Calculated properties

vdW-DF3-opt2 run on lead aluminate in Ama2, #40 finished: volumetric mass density = 5.42 g/cm^3, decomposition energy (negative if stable) = 27 meV atom⁻¹; vs experiment: PbAl2O4 (P21): density 5640 kg/m³
r²SCAN run on thallium zirconium telluride TlZrTe2 in P3m1, #156 finished: ΔE_f = -0.75 eV per atom
r²SCAN run on barium nickel phosphide BaNiP in Pnma, #62 finished: decomposition energy (negative if stable) = 59 meV atom⁻¹, electronic density of states at the Fermi level N(E_F) = 0.56 per eV per atom
r²SCAN run on RbSc(HPO3)2 in P-3m1, #164 finished: self-trapping energy for holes = 0.57 eV, self-trapped hole level depth = 1.65 eV
phonons alone in PBEsol, at 300 K run on La2PtGe in Amm2 finished: electron mean free path at 300 K = 4.9 nm
G0W0 from r²SCAN run on PbMgGe2Cl14 in P-31c, #163 finished: theoretical electronic energy gap E_g in the G0W0 approximation = 4.14 eV
r²SCAN+rVV10 run on phosphorus(V) chloride in P4/n, #85, (100) surface finished: ionisation potential from a semi-local functional = 6.75 eV, depth of the conduction band minimum below the vacuum level in semilocal DFT = 4.43 eV
r²SCAN+rVV10 run on Y-Pt-Pb compound YPt2Pb in P63/mmc, #194 finished: mean atomic volume = 20.8 Å^3/atom
r²SCAN run on ordered Cs0.5K0.5MgF3 in P4/mmm, #123 finished: magnetic moment per atom = 0.00 Bohr magnetons per atom
r²SCAN run on cesium yttrium nickel arsenide CsYNi4As4 in P4/mmm, #123, (001) surface, no spin finished: surface energy γ = 0.41 J m⁻²
rev-vdW-DF2 run on Pb7CuI16 in C2/m (remark: the magnetic order is undecided) finished: magnetic moment per atom = 0.04 Bohr magnetons per atom
HSE06 run on TlYO2Br2 in P21/m finished: theoretical smallest direct gap = 2.56 eV
r²SCAN run on Zr2HgBiN in P-3m1, (0001) surface finished: E_vac − E_F = 4.02 eV
r²SCAN run on magnesium osmium hydride Mg2OsH6 in Fm-3m, #225 finished: mean atomic volume = 8.2 Å^3/atom
r²SCAN run on platinum silver germanide Pt4AgGe in P-1, #2, (001) surface finished: oxygen adsorption energy calculated with the r²SCAN functional = 2.21 eV, OOH adsorption energy (r2SCAN) = 4.08 eV, r2SCAN adsorption energy of O relative to that of OOH = -1.87 eV
r²SCANh run on dipotassium hexafluoronickelate in Fm-3m, #225 finished: magnetic moment per atom = 0.00 Bohr magnetons per atom
r²SCAN+D4 run on silver(I) selenate in Fddd, #70 finished: ΔE_f = -0.56 eV per atom; vs experiment: formation enthalpy -94.7 kcal/mol (298 K)
r²SCAN+rVV10 run on CsBeBN2 in Cc, #9 finished: mean atomic volume = 14.2 Å^3/atom
HSE06 defect energies in mass-action equilibrium run on crystal of CuAlO2 grown at anion share 1, copper share 1 and a temperature of 850 °C, with beryllium doping of 10^15 per cm³ (remark: an upper limit) finished: log10(compensating charge concentration [cm^-3]) = 12
r²SCAN+D4 run on sudovikovite (platinum(IV) selenide) finished: mean atomic volume = 21.6 Å^3/atom; vs experiment: volume 20.18 Å³/atom (diffraction)
HSE06 run on CdSb2O6 in P-31m, #162 finished: theoretical smallest direct gap = 3.48 eV
r²SCAN run on iron ruthenium iridium phosphide FeRuIrP2 in P3m1, #156 finished: ΔE_f = -0.42 eV per atom
r²SCAN run on La2MgNi2 in P4/mbm finished: mean atomic volume = 22.7 Å^3/atom
r²SCAN run on CaCuAs in P-6m2 finished: ΔE_f = -0.90 eV per atom
r²SCAN run on thallium scandium oxide TlScO2 in R-3m, #166 finished: volumetric mass density = 8.01 g/cm^3, decomposition energy (negative if stable) = 106 meV atom⁻¹, cohesive energy = 5.50 eV per atom
HSE06 run on silver aluminium oxide in Pna21, #33 finished: theoretical band gap E_g = 2.40 eV; vs experiment: band gap 2.95 eV (powder)
PBEsol run on Si: the Si(001) surface with 1 B and 1 C added, structure d0d711 finished: energy change from the start = -0.25 eV
r²SCAN+rVV10 run on NaTaTe2 in P21/m finished: mean atomic volume = 24.9 Å^3/atom
r²SCAN run on Rb2PtH6 in P63mc finished: ΔE_f = -0.45 eV per atom
RPBE run on Ac-Ni-Al compound AcNi2Al3 in Cmcm, #63, (110) surface finished: E_ads(C) from RPBE = 1.99 eV
r²SCAN run on Ru-Au-Al compound Ru2AuAl3 in Cmmm, #65 finished: ΔE_f = -0.70 eV per atom
RPBE run on praseodymium nickel phosphide PrNiP in P63/mmc, #194, (10-12) surface finished: final-state energy E_FS for CH4 dissociation (adjacent fragments, RPBE) = 0.50 eV